First-principles data

When Na2PdC2 (P-3m1) is measured, the smallest direct gap is 2.09 eV (powder, diffuse reflectance).
Task: estimate the DFT-HSE06 result for Na2PdC2 (P-3m1).
Answer: theoretical band gap 1.50 eV

Q: What does DFT-r2SCAN give for Th2TeSe (P4/mmm)?
A: The theoretical band gap is 0.00 eV.

Q: What does r²SCAN+rVV10 give for tetragonal CsCaHF₂ (P4/mmm)?
A: The formation energy is -2.71 eV/atom.

Task: estimate the DFT-r2SCAN result for tetragonal ThAsS (P4/nmm).
Answer: net magnetic moment 0.00 μB/atom

Task: estimate the DFT-HSE06 result for orthorhombic K₂AuSb (Cmcm).
Answer: theoretical least direct gap 1.59 eV

Q: What does a learned potential, quasi-harmonic to first order, on a structure that the potential relaxed and DFT didn't give for orthorhombic TaPdAu (Pnma)?
A: The mean linear thermal expansion at 300 K by a learned potential is 8.7 10⁻⁶/K, the mean linear thermal expansion from 300 to 1000 K by a learned potential is 8.9 10⁻⁶/K, the mean Grüneisen parameter at 300 K by a learned potential is 2.30, the thermal pressure coefficient at 300 K by a learned potential is 5.75 MPa/K, the thermal expansion along a at 300 K by a learned potential is 18.0 10⁻⁶/K and the thermal expansion along b at 300 K by a learned potential is 0.4 10⁻⁶/K.

Q: What does DFT-r2SCAN give for cubic ScZrRhPd (F4̄3m)?
A: The density is 8.09 g/cm³, the energy above competing phases is 58 meV/atom, the cohesive energy is 5.65 eV/atom and the states at Fermi level is 0.77 per eV per atom.

Q: What does DFT-r2SCAN give for cubic Ru₂CdTe (Fm3̄m)?
A: The volume is 16.5 Å³/atom.